At the GGA-PBEsol level, NbTaLu₂Se₈ [C2, #5] shows a density of states N(E) averaged over approximately E_F ± 0.4 eV of 0.151 states/eV per atom. According to RPA@r2SCAN, TiNi2Si [Fm-3m] has a formation energy of -0.54 eV atom⁻¹. In experiments on InP (P63mc), the band gap is 1.42 eV (nanostructure, 300 K, photoluminescence). At the HSE level, wurtzite InP [P63mc] shows a calculated band gap E_g of 1.45 eV. According to GGA-PBEsol, Al₈Pt₃Ni [Pm-3m, #221] has a cell volume per atom of 16.5 Å3/atom. In the lab, C5N4 (R3c) at ambient pressure shows a = 9.062, c = 11.625 Å. At the HSE06+D3 level, C₅N₄ [R3c, #161] (under 1 GPa) shows an a-axis length of 8.670 angstrom, a cell parameter along the c axis of 11.31 angstrom, a crystallographic density D_x of 1.571 g/cm³, an average nearest-neighbor distance of 1.184 angstrom, a minimum first-shell distance around C of 1.146 angstrom and a longest C–X distance (X = first-shell neighbor) of 1.477 angstrom. At the r²SCAN level, KNa2PO3S [Cm] (-1.5% biaxial strain in the (001) plane, other dimensions held) shows an average nearest-neighbor distance of 1.940 angstrom, a minimum first-shell distance around O of 1.533 angstrom and a longest O–X distance (X = first-shell neighbor) of 1.535 angstrom. In the lab, Sn2Au (ε, Pbca) shows a formation enthalpy of -42.43 kJ/mol (273 K). According to LDA, Sn₂Au [R-3m, #166] has a formation energy of -0.14 eV atom⁻¹. According to GGA-PBEsol, CdK₂Rb₂Sb₂ [R-3m, #166] has a cell volume per atom of 45.7 Å3/atom. At the optB86b-vdW level, CuIn₂O₄ [I4/mmm, #139] shows a density of states N(E) averaged over approximately E_F ± 0.2 eV of 0.213 states/eV per atom. According to HSE03, ZnRh₂Pt [Cmmm, #65] has a density of states N(E) averaged over approximately E_F ± 0.2 eV of 0.588 states/eV per atom and a mean Fermi speed of 6.090 10⁵ m/s. At the MS1 level, SrSnS2 [Pm] (on the lattice of SrGeS2) shows a calculated band gap E_g of 0.82 eV. According to rSCAN, MoAs (molybdenum monoarsenide) [P-6m2, #187] has a calculated band gap E_g of 0.00 eV. At the PET-OMat-S (machine-learned potential) level, GeCu [P63/mmc] shows a cell volume per atom of 15.9 Å3/atom. According to GGA-PBEsol, Y₄OS₃ [Cmmm, #65] (remark: without LO-TO splitting) has a highest optical phonon frequency at Γ of 351 cm-1. At the rSCAN level, NaRbTeBr₄Cl₂ [C2, #5] (remark: doubtful: it includes the strain energy of another functional's geometry) shows a formation energy of -1.25 eV atom⁻¹. At the N12 level, ZrY₂P₃ [I4/mmm, #139] (under biaxial strain of -0.5% in the (001) plane) shows a density of states N(E) averaged over approximately E_F ± 0.2 eV of 0.248 states/eV per atom, a strain energy of 1.122 meV atom⁻¹ and a half-trace of the in-plane stress tensor (compression negative) of -1.619 GPa. At the r2SCAN+rVV10 level, ZnCd₂CaO₄ [Imma, #74] (remark: doubtful) shows a hole effective mass (harmonic mean over directions) of 0.804 m_0. At the r²SCAN level, HfNbAs [P4/nmm] shows a cell volume per atom of 18.0 Å3/atom. At the GGA-PBEsol level, ordered Ge₀.₇₅Si₀.₂₅O₂ [Immm, #71] (remark: without LO-TO splitting) shows a highest optical phonon frequency at Γ of 847 cm-1. According to GGA-PBEsol, In₅CuS₄Se₄ [P-42m, #111] has a formation energy of -0.50 eV atom⁻¹. As measured, unstrained GaTaO4 (P2/c) has a band gap of 4.61 eV (powder, diffuse reflectance). At the GGA-PBEsol level, wolframite-type GaTaO4 [P2/c] (-2.4% biaxial strain in the (001) plane) shows a calculated band gap E_g of 3.50 eV. At the HSE level, GaPd₂Mg [Cmcm, #63] shows a calculated band gap E_g of 0.00 eV. According to r²SCAN, TiSrBaTe₂Se₂ [P2₁, #4] has a highest phonon frequency at q = 0 for the cell used in the calculation of 366.8 cm-1. At the r²SCAN level, AgTeO [P1, #1] (-3% equibiaxial strain in (001), other strain components zero) (remark: without LO-TO splitting) shows a highest optical phonon frequency at Γ of 656 cm-1. According to GGA-PBEsol, TiCd2 [P6/mmm] has a bulk modulus B of 96 GPa. According to MS1, Ag₃Na₃As₂ [R-3m, #166] has a formation energy of -0.33 eV atom⁻¹. At the HSE level, Ir4BiSb3P4 [P1] shows an energy of mixing ΔE_mix (reference states: IrSbP and IrBiP, both in space group P21/c) of 6.273 meV atom⁻¹. According to HSE12s, Cd3PbSn2Se4Te2 [C2] has a cell volume per atom of 27.2 Å3/atom. According to rVV10, OsC₄O₄ [Ibam, #72] has a calculated lowest direct bandgap of 2.188 eV. According to GGA-PBEsol, ZnFr₂F₅ [P4/mmm, #123] (uniaxially strained by -2% along [110]) has a lowest optical-branch frequency at the BZ center (negative for an imaginary mode) of 41.97 cm-1. At the r²SCAN level, Ba₃SiSe₄O [R3m, #160] (remark: doubtful: two programs disagree under PBEsol) shows a hole effective mass (harmonic mean over directions) of 1.654 m_0. According to optB88-vdW, ordered W₀.₂₅Mo₀.₇₅Te₂ [Imm2, #44] (under biaxial strain of -1.5% in the (010) plane) has a calculated lowest direct bandgap of 0.933 eV.